Computed values

monoclinic In₂Al₃P₃Sb₂ (Cm) by DFT-PBEsol (remark: doubtful) => hole conductivity effective mass (directional harmonic mean) 0.188 m₀
orthorhombic W₄Nb (Fmmm) by DFT-PBEsol => V/N 16.0 Å^3/atom
AlB2-type yttrium diboride(11-20) surface, 9.8 Å thick film by DFT-PBE (remark: doubtful: it includes the strain energy of another functional's geometry) => surface energy γ 2.05 J/m²
trigonal gallium monophosphide (P3m1), Si_P center, substitution level 1/18 by DFT-HSE06 => computed largest gap near E_F 1.566 eV, computed energy separation between the highest filled and lowest empty states 0.000 eV, maximum local spin moment 0.075 μ_B [lab value: GaP (phase not stated): band gap 2.26 eV (indirect, p-type)]
tetragonal ordered Cd₀.₅Zn₀.₅O (P-4m2), neutral Zn_Cd center, 32-atom simulation cell, with respect to the elemental phases by SevenNet-l3i5 (machine-learned potential) => E_form -0.77 eV
α-molybdic oxide (Pnma), nanosheet, 1-layer slab by DFT (LDA) => E_vac − E_CBM 7.12 eV [lab value: MoO3 (Pnma): electron affinity 6.4 eV]
NdMn6SiGe5 (P-6m2) by MACE-MPA-0 (machine-learned potential) => V/N 14.8 Å^3/atom
monoclinic magnesium metagermanate (C2/m) by DFT-PBEsol => shortest interatomic contact 1.755 Å
monoclinic SnZrS₄ (P2/m), nanosheet, 3 ML by PBE+D3(BJ) => average nearest-neighbour interatomic distance 2.557 Å, geometric thickness (center to center of the outermost atoms) 14.52 Å, mean interlayer distance 5.784 Å
chalcopyrite zinc tin diphosphide by DFT-r2SCAN => formation energy per atom -0.27 eV per atom [lab value: formation enthalpy -86.6 kJ/mol, or -0.224 eV/atom]
1T-hafnium(IV) sulfide (P-3m1), nanosheet, 2 ML by r2SCAN+D3(BJ) => computed band gap E_g 1.59 eV [lab value: bulk HfS2 (1T, CdI2-type, P-3m1): band gap 1.99 eV (300 K, optical absorption)]
orthorhombic Mo₃Ta₂ (Fmmm) by EAM (force field) => V/N 16.5 Å^3/atom
MnFeNi (P3m1) by MEAM (force field) => V/N 11.7 Å^3/atom
NbPt2 (Immm), (010) surface, 4.0 Å film by DFT-PBE (remark: doubtful: it includes the strain energy of another functional's geometry) => surface energy γ 2.52 J/m²
orthorhombic ordered Sn₀.₅Si₀.₅O₂ (Cmmm), neutral Si_Sn center, in-plane biaxial strain of -1.5%, (010)-oriented ({110} in the tetragonal setting), supercell size 24 atoms, elemental reference states by PET-OMat-S (machine-learned potential) => E_form -3.46 eV
SbAsO₄, nanosheet by HSE06@PBE => computed band gap E_g 5.13 eV